| compound | space group | system | theory | remark | calculated band gap [eV] | experimental value |
|---|---|---|---|---|---|---|
| ScGe₂SbTe₅ | P3m1 | - | M11 | - | 3.83 | - |
| Y₂Mn₂Ga₂B | C2/m | +1% biaxial strain in the (100) plane, other dimensions held | HISS | doubtful: it relaxed to a cell whose proportions differ from the given one's by over 8% | 0.00 | - |
| ordered HgSnS₁.₅Te₀.₅ | P4mm | - | HSE06 | - | 0.00 | - |
| ordered Mg₀.₆Hg₀.₄Se | I4̄m2 | +1.5% biaxial strain in the (001) plane | HSE06 | - | 1.45 | - |
| PF₃ | Ama2 | - | HSEsol | - | 7.22 | - |
| Sr₃In₂O₅Te | P4/mmm | - | HSE06 | - | 0.95 | - |
| Ir₃RuSe₈ | R3̄ | - | r²SCAN | - | 0.00 | - |
| PbGeTeO₆ | P312 | - | DD-RSH-CAM | - | 4.50 | - |
| BaZn₂Si | P6₃/mmc | on the lattice of BaLi2Si | HSE06 | - | 0.00 | - |
| TaMoSi2C4 | P3m1 | P3m1 order with 40% unlike pairs | PBEsol | - | 0.00 | - |
| SnZn₄S₃Se₂ | Imm2 | - | HSE06 | - | 1.39 | - |
| C₆H₃F₃ | C2/c | - | HSE06+D3(BJ) | - | 5.55 | - |
| SrBi₂O₄ | C2/m | - | LDA | - | 2.52 | - |
| CaCu₂O₃ | Cmmm | - | r²SCAN | - | 0.00 | - |
| C20H10N4S2 | P-1 | at 3 GPa | rVV10 | - | 0.43 | - |
| ZrIr2SiGe | I4mm | -4.5% uniaxial strain along [001] | SOGGA11 | - | 0.00 | - |
| La₂AsN | P4/mmm | +2.4% uniaxial strain along [110] | LDA (VWN) | - | 0.00 | - |
| PdLi8 | I4/mmm | - | HSEsol | - | 0.00 | - |
| TiTa₃B₄ | Pmm2 | - | PBEsol+DMFT | - | 0.00 | - |
| ordered Zr₀.₅Ti₀.₅O₂ | Pmmm | - | HSEsol | - | 3.29 | Zr0.5Ti0.5O2 (alloy, Pbcn): band gap 3.65 eV (diffuse reflectance at room temperature) |
| Ca2UP2O10 | C2/m | - | r²SCAN | - | 2.24 | - |
| CdSnTe₂ | P4/mmm | - | GAM | - | 0.00 | - |
| Ti₄VC₂N₃ | R3m | - | r²SCAN-L | - | 0.00 | - |
| Fe₂PtNiN | P4/mmm | - | HSE06 | - | 0.00 | - |